GaSe, sheet, +1.6% biaxial strain in its plane
functional: LAK
lowest ω_opt(Γ) (< 0 if imaginary): 95.31 1/cm

CdZnSeTe in Pmm2, orthorhombic
functional: Stillinger-Weber (force field)
lowest ω_opt(Γ) (< 0 if imaginary): 97.13 1/cm

gamma-Ag3SI
functional: PET-MAD-S 1.6 (machine-learned potential)
remark: without LO-TO splitting
highest phonon wavenumber at q = 0 (without LO–TO splitting): 255 1/cm

VTe in Cmcm, orthorhombic
functional: DFT (PBEsol)
mass per unit volume: 7.164 g/cm³
mean nearest-neighbour (NN) spacing: 2.757 Å
a-axis lattice constant: 4.194 Å
length of lattice vector b: 7.196 Å
length of lattice vector c: 5.485 Å
average distance from the Te site to its 6 nearest neighbors: 2.773 Å

CdHgSe2 in P3m1, trigonal, -0.75% [1-100] uniaxial strain
functional: DFT (PBE)
calculated electronic band gap: 0.00 eV

GaAl3PSbAs2 in Amm2, orthorhombic, (001) plane strained biaxially by +1.2%
functional: SevenNet-0+D3(BJ) (machine-learned potential)
total energy per atom referenced to zero strain: 1.768 meV/atom
mean in-plane stress σ_∥ (positive = tensile): 1.017 GPa

NbW3S8, 2D slab, uniaxially strained by +2.4% along a shortest lattice vector, transverse dimensions unchanged
functional: DFT (PBE)
vacuum work function: 5.77 eV

InAlO3 in R3c, +4.5% biaxial strain in the (0001) plane, other dimensions held
functional: SevenNet-l3i5 (machine-learned potential)
total energy per atom referenced to zero strain: 58.87 meV/atom
mean in-plane stress σ_∥ (positive = tensile): 17.94 GPa

Ba2ZrNbO6 in P4/mmm, tetragonal
functional: DFT (PBEsol)
a-axis lattice constant: 4.125 Å
length of lattice vector c: 8.266 Å
mass per unit volume: 6.550 g/cm³
mean nearest-neighbour (NN) spacing: 2.218 Å
distance from zirconium to the closest atom in its first coordination shell: 2.062 Å
longest Zr bond length in the first coordination shell: 2.116 Å

chalcopyrite CuGaTe2 in I-42d, +1.6% biaxial strain in the (001) plane
functional: DFT (PBE)
a-axis lattice constant: 6.193 Å
length of lattice vector c: 11.96 Å
mass per unit volume: 5.625 g/cm³
mean nearest-neighbour (NN) spacing: 2.630 Å
distance from gallium to the closest atom in its first coordination shell: 2.696 Å
longest Ga bond length in the first coordination shell: 2.696 Å
measured: unstrained CuGaTe2 (chalcopyrite, I-42d): a = 6 Å (300 K), density = 5.99 g/cm³

La2RuNiO6 in P4/mmm, tetragonal
functional: MACE-MPA-0 (machine-learned potential)
lowest ω_opt(Γ) (< 0 if imaginary): -78.17 1/cm

TiPt3Si4 in Pm
functional: DFT (r2SCAN)
distance from silicon to the closest atom in its first coordination shell: 2.402 Å
longest Si bond length in the first coordination shell: 2.788 Å

Sr3Cd in Fm-3m, cubic
functional: PW91
remark: without LO-TO splitting
highest phonon wavenumber at q = 0 (without LO–TO splitting): 119 1/cm

Sb2SSeTe in R3m, rhombohedral
functional: r2SCAN+D4
remark: doubtful
directional harmonic mean hole mass ⟨1/m_h*⟩⁻¹: 0.360 m_0

SiGe in I-4m2, tetragonal, +3% [110] uniaxial strain
functional: WC
lowest ω_opt(Γ) (< 0 if imaginary): 80.35 1/cm

Nb3WO8 in Cmmm, orthorhombic
functional: PET-OMat-S (machine-learned potential)
B_0: 218 GPa

Mo6CaS8 in R-3
functional: GFN1-xTB (tight binding)
average volume per atom: 17.7 Å³/atom

Pb8SSe4Te3 in Pm, monoclinic
functional: r2SCAN+rVV10
remark: doubtful
directional harmonic mean hole mass ⟨1/m_h*⟩⁻¹: 0.149 m_0

In8P3As5 in Pm, monoclinic, Pm ordered phase, 42% dissimilar pairs
functional: hybrid DFT (HSE06)
calculated smallest direct gap: 0.717 eV

TiSnS4, 2D slab, isotropic in-plane strain of +2%
functional: DFT (PBE)
calculated electronic band gap: 0.21 eV

InGaTeSe in P2/m, monoclinic, external pressure of 3 GPa
functional: DFT (PBE)
calculated electronic band gap: 0.00 eV

TiMo4Cr3N8 in P3m1, trigonal, (0001) plane strained biaxially by -1.5%
functional: DFT (r2SCAN)
mean density of states in a window of roughly ±0.4 eV centred on E_F: 0.506 states/eV per atom
total energy per atom referenced to zero strain: 9.621 meV/atom
mean in-plane stress σ_∥ (positive = tensile): -11.10 GPa

MoS2, 2D slab, uniaxial strain of +1.5% parallel to the shortest primitive vector
functional: revPBE
remark: doubtful: the k-points may have missed a band edge, or a crossing of bands
calculated electronic band gap: 1.45 eV

LaRh3Si2 in P6/mmm, hexagonal
functional: DFT (r2SCAN)
remark: doubtful
mean density of states in a window of roughly ±0.2 eV centred on E_F: 0.223 states/eV per atom

ScAlO3 in Cm, monoclinic
functional: rigid-ion Morse (force field)
average volume per atom: 11.2 Å³/atom
measured: ScAlO3 (Pnma): volume = 9.30 Å³/atom (293 K, diffraction)

cubic La2O3 in Ia-3, +0.8% biaxial strain in the (111) plane
functional: HSE06@PBE
calculated electronic band gap: 5.13 eV
measured: La2O3 (C-form, Ia-3): optical gap = 5.6 eV (film, onset of strong absorption, UV absorption edge)

Pb4Zr2Sb2O13 in Imm2, orthorhombic, -2.4% [100] uniaxial strain
functional: DFT (PBEsol)
total energy per atom referenced to zero strain: 5.373 meV/atom
σ (uniaxial, tension positive): -4.811 GPa

AuCu3-type ThSn3, (001) plane strained biaxially by -1%
functional: PET-MAD-S 1.6 (machine-learned potential)
total energy per atom referenced to zero strain: 0.743 meV/atom
mean in-plane stress σ_∥ (positive = tensile): -0.537 GPa

wurtzite ZnS in P63mc
functional: r2SCAN+D3(BJ)
E − E_ZB: 2.85 meV/atom

RuCuAl2 in Amm2, orthorhombic, (001) plane strained biaxially by -2%
functional: DFT (PBEsol)
average volume per atom: 12.9 Å³/atom

WCo3PtNi3 in P-4m2, tetragonal, -1% [110] uniaxial strain
functional: DFT (r2SCAN)
a-axis lattice constant: 3.631 Å
length of lattice vector c: 7.164 Å
mass per unit volume: 12.87 g/cm³
mean nearest-neighbour (NN) spacing: 2.531 Å
distance from tungsten to the closest atom in its first coordination shell: 2.523 Å
longest W bond length in the first coordination shell: 2.579 Å

ScSbSeTe2, 2D slab, isotropic in-plane strain of +2%
functional: DFT (LDA)
calculated electronic band gap: 1.00 eV